{"compound": "cubic PdH (palladium hydride)", "space_group": "No. 225", "method": "optB88-vdW", "bulk modulus K [GPa]": 174, "expt.": "bulk modulus = 147 GPa (X-ray diffraction to 100 GPa)"}
{"compound": "orthorhombic CdGdCsSe3", "space_group": "No. 63", "method": "r²SCANh", "lattice parameter along the a axis [Å]": 4.314, "b [Å]": 16.075, "c [Å]": 11.260, "expt.": "a = 4.278, b = 15.832, c = 11.155 Å (153 K, diffraction, on the paper's own axes)"}
{"compound": "orthorhombic Nb2K4S11", "space_group": "No. 29", "method": "HSE06+D3", "formation enthalpy [eV atom⁻¹]": -1.04}
{"compound": "CuCrO2", "space_group": "R-3m", "method": "BLYP, Reuss's bound, as under hydrostatic pressure", "bulk modulus K [GPa]": 130, "expt.": "bulk modulus = 156.7 GPa (powder, high-pressure X-ray diffraction)"}
{"compound": "tetragonal SrFe2As2 (Sr-122)", "space_group": "No. 139", "method": "rVV10", "calculated energy gap [eV]": 0.00}
{"compound": "tetragonal Nd10OSe14", "space_group": "No. 142", "method": "r²SCAN+D4", "formation enthalpy [eV atom⁻¹]": -2.32}
{"compound": "Cr3C2", "space_group": "Pnma", "method": "DFT (r2SCAN)", "isotropic shear modulus [GPa]": 166, "tensile modulus (isotropic) [GPa]": 402, "Poisson's ratio of a randomly oriented polycrystal": 0.213, "C11 [GPa]": 343, "C12 [GPa]": 144, "C13 [GPa]": 144, "expt.": "shear modulus = 182 GPa (polycrystal, ultrasonic interferometry), Young's modulus = 459 GPa (polycrystal, ultrasonic interferometry), Poisson's ratio = 0.22 (orthorhombic)"}
{"compound": "orthorhombic BiSeI (bismuth selenoiodide)", "space_group": "No. 62", "system": "on the r2SCAN+rVV10 structure", "method": "B3LYP", "remark": "it relaxed far from the starting structure", "calculated min. direct gap [eV]": 2.56, "expt.": "BiSeI (Pnma): smallest direct gap = 1.39 eV (film, room-temperature photoluminescence peak)"}
{"compound": "beta-ruthenium tetraphosphide", "space_group": "No. 2", "system": "on the r2SCAN structure", "method": "QSGW with the vertex", "calculated min. direct gap [eV]": 1.93, "expt.": "band gap = 0.64 eV (h, triclinic, powder, 400 to 550 K, thermal gap, twice the resistivity activation energy, resistivity vs temperature)"}
{"compound": "trigonal Nb4Sr5O15", "space_group": "No. 165", "method": "HSEsol", "electronic contribution to the dielectric constant": 4.27}
{"compound": "chalcopyrite cadmium germanium arsenide", "space_group": "No. 122", "method": "HSEsol", "calculated min. direct gap [eV]": 0.54, "expt.": "band gap = 0.53 eV (0 K)"}
{"compound": "GdFe3(BO3)4", "space_group": "R32", "method": "HSEsol", "calculated min. direct gap [eV]": 3.78}
{"compound": "C11b molybdenum disilicide", "method": "AM05", "cell volume per atom [Å^3/atom]": 13.2, "expt.": "volume = 13.42 Å³/atom (diffraction)"}
{"compound": "B1 calcium telluride", "method": "RPBE", "formation enthalpy [eV atom⁻¹]": -1.62, "expt.": "formation enthalpy = -63 kcal/mol"}
{"compound": "monoclinic Ba(IO3)2·H2O", "space_group": "No. 15", "method": "revPBE", "calculated min. direct gap [eV]": 3.92}
{"compound": "Ba3NiSb2O9", "space_group": "P63mc", "method": "revPBE", "spin contribution to the Ni magnetic moment [μ_B]": 1.49}